1. β-Si3N4 (space group P63/m), +1% biaxial strain in the (10-10) plane, other dimensions held: PBE0@PBE computed minimum direct band gap 6.572 eV; vs experimental value: unstrained Si3N4 (c (cubic), Fd-3m): band gap = 4.8 eV
2. trigonal Cd1 Se2 Zn1 (space group P3m1), +1.5% uniaxial strain along [0001], other dimensions held: PBE0@PBE computed minimum direct band gap 2.240 eV; vs experimental value: unstrained Cd1 Se2 Zn1 (alloy, F-43m): band gap = 2.1 eV (experimental value quoted from Adachi's 2009 compilation)
3. cubic zirconium(IV) oxide: PBEsol computed minimum direct band gap 3.774 eV; vs experimental value: ZrO2 (monoclinic, P21/c): smallest direct gap = 5.3 eV (electron energy loss spectroscopy)
4. tetragonal zirconium orthogermanate (space group I-4m2): PBEsol computed minimum direct band gap 3.345 eV